In3PSb2 (space group I-4m2), (100) surface, 4.5 Å film by PBE => calculated energy gap 0.72 eV
(112̄0) trigonal B₂NP surface (space group P3m1), 8.7 Å thick by HSE06 => calculated energy gap 1.71 eV
(010) monoclinic AlAs₆Ga₅ surface (space group Cm), 6.1 Å thick by r2SCAN => calculated energy gap 0.63 eV
tetradymite-type Sb₂SeTe₂ (space group R3̄m), two-dimensional crystal, 2-layer stack by PBE+D3(BJ) => calculated energy gap 0.37 eV [expt.: bulk Sb2SeTe2 (R-3m): band gap 0.34 eV (296 K, optical transmission)]
rhombohedral ordered SnS₁.₅Te₀.₅ (space group R3̄m) by LDA => calculated energy gap 0.00 eV
fcc Ru by SCAN => calculated energy gap 0.00 eV [expt.: Ru (P63/mmc): band gap 0 eV (a metal, no gap)]
(110) tetragonal CuFe₂Ni surface (space group P4/mmm), 3.6 Å thick by PBE => calculated energy gap 0.00 eV
cubic ordered CdSe₀.₇₅S₀.₂₅ (space group P4̄3m) by HSE06@PBE => calculated energy gap 1.50 eV
orthorhombic MgO₆V₂ (space group Amm2) by PBE => calculated energy gap 1.86 eV
In3Ga3AlBN8 (space group Cm) by PBE+rVV10L => calculated energy gap 0.63 eV
(101̄0) hexagonal CaCdPb surface (space group P6̄2m), 20.0 Å thick by PBEsol => calculated energy gap 0.00 eV
tetragonal ordered In₀.₂₅Ga₀.₂₅Al₀.₅Sb (space group I4̄2m) by HSE06@PBE => calculated energy gap 1.15 eV
(100) tetragonal OZn surface (space group P4₂/mnm), 5.6 Å thick by HSE06@PBE => calculated energy gap 3.15 eV [expt.: bulk OZn (wurtzite, P63mc): band gap 3.2 eV]
rhombohedral GeSb₂Te₄ (space group R3m), two-dimensional crystal, 1 layer thick by HSE06 => calculated energy gap 0.54 eV
(112̄0) hexagonal CdTe surface, 9.2 Å thick by PBE0@PBE => calculated energy gap 2.97 eV [expt.: CdTe (P63mc): band gap 1.47 eV (film, UV-Vis absorption)]
(110) tetragonal Fe₄Ni surface (space group I4/m), 8.9 Å thick by r2SCAN => calculated energy gap 0.00 eV